{"formula": "AlBiPd₄Y₄", "sg": "P4/m, #83", "case": "[100] axis strained uniaxially by -3%", "xc": "GGA-PBE", "remark": "doubtful", "E_strain [meV per atom]": 5.289}
{"formula": "Zr2Ag", "sg": "Cmmm", "xc": "PET-OMAD-S (machine-learned potential)", "volume per atom [A^3/atom]": 20, "measured": "Zr2Ag (I4/mmm): volume = 21.08 Å³/atom (diffraction)"}
{"formula": "Ni₂SSe", "sg": "P6̄m2, #187", "xc": "SevenNet-l3i5 (machine-learned potential)", "volume per atom [A^3/atom]": 14}
{"formula": "AlBP2", "sg": "Pmma", "xc": "revTPSS", "remark": "doubtful", "N(E) within ~0.2 eV of E_F [states/eV per atom]": 0.030}
{"formula": "AgAuLi₂O₄Pd₂", "sg": "Pmm2, #25", "case": "biaxially strained by +2% in the (100) plane", "xc": "PW91", "remark": "doubtful: the gap is so narrow that the bands may be inverted", "reciprocal of the direction-averaged inverse hole effective mass [m₀]": 0.533}
{"formula": "Fe₈Lu₆Mn₁₅", "sg": "Fm3̄m, #225", "xc": "GGA-PBE", "magnetic moment [μ_B/atom]": 0.0}
{"formula": "epsilon-cobalt monosilicide", "case": "sheared by +3% between the [001] and [110] axes", "xc": "GGA-PBE", "⟨d_NN⟩ [angstrom]": 2.313, "min. Co–1NN distance [angstrom]": 2.290, "distance from cobalt to the furthest atom in its first coordination sphere [angstrom]": 2.773}
{"formula": "mercury(II) sulfide", "sg": "I4/mmm, #139", "xc": "PET-OMAD-S (machine-learned potential)", "remark": "doubtful: it includes the strain energy of another functional's geometry", "relative energy E_rel (reference: Cmcm structure) [meV per atom]": -89.89}
{"formula": "MoO₆W", "sg": "P4mm, #99", "xc": "GGA-PBE", "volume per atom [A^3/atom]": 14}
{"formula": "Al₆Re", "sg": "Cmcm, #63", "xc": "GGA-PBE", "distance from rhenium to the furthest atom in its first coordination sphere [angstrom]": 2.671}
{"formula": "Ga7N2P5", "sg": "R3m", "case": "+1.5% biaxial strain in the (0001) plane", "xc": "GGA-PBEsol", "cell length a [angstrom]": 3.726, "c [angstrom]": 62.52, "mass per unit volume [g/cm³]": 4.445, "⟨d_NN⟩ [angstrom]": 2.198, "min. Ga–1NN distance [angstrom]": 1.930, "distance from gallium to the furthest atom in its first coordination sphere [angstrom]": 2.349}
{"formula": "Ba₂O₆SnTi", "sg": "P4/mmm, #123", "case": "P = 8 GPa", "xc": "HSE", "calculated energy gap [eV]": 3.3}